Computed values

Formula  Space group  Theory  Result  lab value
Zr2GeSi  P2_1/m, monoclinic  DFT (PBE)  theoretical Eg 0.00 eV  -
Al3Eu  Pm-3m, cubic  DFT (r2SCAN)  shear modulus G 61.9 GPa; Young's modulus 141 GPa  -
In2BeTe4  I-4, tetragonal  optB88-vdW  total magnetic moment per atom 0.00 μB/atom  -
Ca2CdAs2  Cmc21  hybrid DFT (HSE06)  theoretical Eg 1.63 eV  band gap 1.0 eV (UV/vis absorption)
CaTl4Rb4O5  C2/m, monoclinic  an optimally tuned hybrid (PBE-based)  tuned percentage of short-range HF exchange 21.7 %; spread of the Wannier function used for tuning 3.77 Å²  -
ZnNiMn3B4  Imm2, orthorhombic  DFT (r2SCAN)  shear modulus G 132 GPa; Young's modulus 322 GPa  -
Mn3Fe2RuAs3  Amm2  DFT (PBE)  total magnetic moment per atom 1.41 μB/atom  -
Cs2Cu2ZrTe4  P42/mcm  DFT (PBE)  formation enthalpy -0.77 eV per atom  -
Nb5Te4  I4/m, tetragonal  r2SCAN+rVV10  average volume per atom 21.9 Å³/atom  volume 21.63 Å³/atom (diffraction)
Co4FeTiSi2  R-3m, rhombohedral  DFT (r2SCAN)  total magnetic moment per atom 1.00 μB/atom  -
Ir2SbAsTe2  P21  DFT (r2SCAN)  compression modulus 140 GPa  -
chromium(IV) oxide  R-3m, rhombohedral  r2SCAN+U  average volume per atom 10.9 Å³/atom  CrO2 (P42/mnm): volume 9.50 Å³/atom (diffraction)